{"formula": "YAgO2", "sg": "P63/mmc", "case": "+3.6% biaxial strain in the (0001) plane", "xc": "DFT-PBE", "unit cell dimension a [angstrom]": 3.658, "lattice parameter c [angstrom]": 12.20, "mass density [g/cm3]": 5.375, "average nearest-neighbor distance [angstrom]": 2.131, "d_min(Y–first shell) [angstrom]": 2.330, "distance from yttrium to the furthest atom in its first coordination sphere [angstrom]": 2.330}
{"formula": "InGaO3", "sg": "Cm", "xc": "DFT-PBEsol", "CBM effective mass [m0]": 0.18}
{"formula": "HfNb2Mo3N6", "sg": "#187", "case": "P-6m2 order with 17% unlike pairs", "xc": "DFT-PBE", "remark": "doubtful: it includes the strain energy of another functional's geometry", "relative energy E_rel (reference: P3m1 ordering) [meV per atom]": -0.024}
{"formula": "KCu3MnS4", "sg": "#215", "case": "+1.5% biaxial strain in the (001) plane", "xc": "DFT-PBEsol", "mass density [g/cm3]": 3.711, "average nearest-neighbor distance [angstrom]": 2.302, "d_min(Mn–first shell) [angstrom]": 2.159, "distance from manganese to the furthest atom in its first coordination sphere [angstrom]": 2.159, "out-of-plane strain normal to (001) [%]": -2.313}
{"formula": "PtReS4", "sg": "P2/m", "xc": "DFT (LDA)", "density of electronic states g(E) within roughly 0.2 eV on either side of the Fermi level [states/eV per atom]": 0.551}
{"formula": "MgHf", "sg": "#166", "xc": "DFT-PBEsol", "calculated electronic band gap [eV]": 0.0}
{"formula": "GaAlO3", "sg": "R3", "case": "+1% biaxial strain in the (0001) plane", "xc": "DFT-PBEsol", "volume [A^3/atom]": 10}
{"formula": "Cd3CoS4", "sg": "#38", "xc": "DFT-PBE", "net magnetization [μ_B/atom]": 0.4}
{"formula": "silver bifluoride", "sg": "#166", "xc": "DFT-PBE", "remark": "doubtful: it includes the strain energy of another functional's geometry", "formation enthalpy [eV/atom]": -1.3}
{"formula": "ordered Hg0.25Zn0.75S0.5Te0.5", "sg": "#156", "case": "-1% biaxial strain in the (0001) plane", "xc": "DFT-PBEsol", "out-of-plane strain normal to (0001) [%]": 0.663}
{"formula": "cubic strontium titanate", "case": "-3% uniaxial strain along [001], other dimensions held", "xc": "DFT (LDA)", "E_strain [meV per atom]": 13.99, "stress along the uniaxial loading direction (positive for tension) [GPa]": -13.47}
{"formula": "cadmium iodide", "case": "2D slab, -0.8% biaxial strain in its plane", "xc": "DFT (LDA)", "electron affinity [eV]": 4.0}
{"formula": "Cd6SeSTe4", "sg": "C222", "xc": "DFT-PBE", "formation enthalpy [eV/atom]": -0.5}
{"formula": "Li2Mg2CO", "sg": "R3m", "xc": "MACE-MPA-0+D3(BJ) (machine-learned potential)", "elastic modulus C44 [GPa]": 91.81}
{"formula": "Fe7Co", "sg": "#229", "xc": "EAM (force field)", "volume [A^3/atom]": 12}
{"formula": "ordered GaSb0.25As0.75", "sg": "#215", "xc": "PET-MAD-S 1.6+D3(BJ) (machine-learned potential)", "volume [A^3/atom]": 24}
{"formula": "2H-gold", "case": "+1.6% biaxial strain in the (11-20) plane, other dimensions held", "xc": "PET-OMat-S (machine-learned potential)", "softest optical mode frequency at q = 0 (negative if unstable) [cm⁻¹]": 21.45}
{"formula": "NiAg", "sg": "#166", "xc": "WC", "remark": "doubtful", "density of electronic states g(E) within roughly 0.2 eV on either side of the Fermi level [states/eV per atom]": 1.023}
{"formula": "delafossite copper scandium oxide", "sg": "#166", "xc": "DFT-PBE", "volume [A^3/atom]": 13, "measured": "volume = 12.75 Å³/atom (diffraction)"}
{"formula": "Ni3Fe", "sg": "I4/mmm", "xc": "EAM (force field)", "relative energy vs. the Pmmn polymorph [meV per atom]": -27.89}
{"formula": "arsenic triselenide", "case": "2D slab, +2.4% uniaxial strain in its plane, at right angles to a shortest lattice vector, other dimensions held", "xc": "DFT-PBEsol", "IP [eV]": 5.2}
{"formula": "hafnium nitride", "sg": "#194", "case": "+2.4% uniaxial strain along [0001]", "xc": "revPBE", "volume [A^3/atom]": 12, "measured": "unstrained HfN (Fm-3m): volume = 11.53 Å³/atom (diffraction)"}
{"formula": "Pb3SnTe4", "sg": "#123", "case": "+2.4% biaxial strain in the (001) plane", "xc": "GFN1-xTB (tight binding)", "E_strain [meV per atom]": 31.53, "average in-plane stress (tensile positive) [GPa]": 6.826}
{"formula": "ordered GeS0.5Se1.5", "case": "2D slab, on the lattice of Sn2SSe3", "xc": "DFT-PBEsol", "electron affinity [eV]": 6.1}